{"compound": "In2 Sn1 Te1", "space_group": "I-42d", "system": "elements: In and Sn", "method": "r2SCAN+rVV10", "minimum In/Sn site-exchange energy [eV]": 0.78}
{"compound": "Cd1 Hg5 Sm3", "space_group": "P6_3/mcm", "method": "DFT-r2SCAN", "density [g/cc]": 11.59, "E_compound − E_competing phases [meV atom⁻¹]": 11, "DOS at E_F [per eV per atom]": 0.55}
{"compound": "Lu1 O4 W1", "space_group": "P2/c", "method": "DFT-r2SCAN", "average volume per atom [A^3/atom]": 12}
{"compound": "Zr8N7", "space_group": "C2/m", "system": "(221) surface", "method": "DFT-r2SCAN", "remark": "on (221), next to Zr", "adsorption energy ΔE_ads of H2O dissociated into neighboring fragments, calculated with r2SCAN [eV]": -2.54}
{"compound": "Nb1 O4 P1", "space_group": "C2/c", "method": "DFT-r2SCAN", "largest atomic magnetic moment [μB]": 1.08, "saturation magnetic polarisation J_s [T]": 0.00}
{"compound": "Al1 As1 Cd1 Te1", "space_group": "R3m", "method": "r2SCAN+rVV10", "E_f [eV/atom]": -0.4}
{"compound": "B1 Ni2 O5 V1", "space_group": "P2_12_12", "method": "r2SCAN+U", "rigidity modulus [GPa]": 80, "elastic modulus (E) [GPa]": 210}
{"compound": "Ir1 Ni2 Sc3 (11-20) surface", "space_group": "P-3m1", "method": "r2SCAN+rVV10", "surface energy σ [J m-2]": 1.8}
{"compound": "C1 N1 Ti2", "space_group": "R-3m", "method": "r2SCAN+rVV10", "rigidity modulus [GPa]": 212, "elastic modulus (E) [GPa]": 510, "measured": "C1 N1 Ti2 (alloy, Fm-3m): Young's modulus = 430 GPa (sound velocity)"}
{"compound": "Ga7BN8", "space_group": "Cm", "system": "Pd on Ga's site", "method": "r2SCAN, against HSE06's band edges", "defect donor level below the conduction band edge [eV]": 2.51, "acceptor level position above E_v [eV]": 1.92, "ionisation energy of the defect's deepest level with respect to the closer band edge [eV]": 1.48}
{"compound": "Ge1 O16 Zr7 (011) surface", "space_group": "P1", "method": "DFT-r2SCAN", "surface energy σ [J m-2]": 1.2}
{"compound": "As1 Ge1 P1 Zn1", "space_group": "I2_12_12_1", "method": "DFT-r2SCAN", "theoretical E_gap [eV]": 1.2}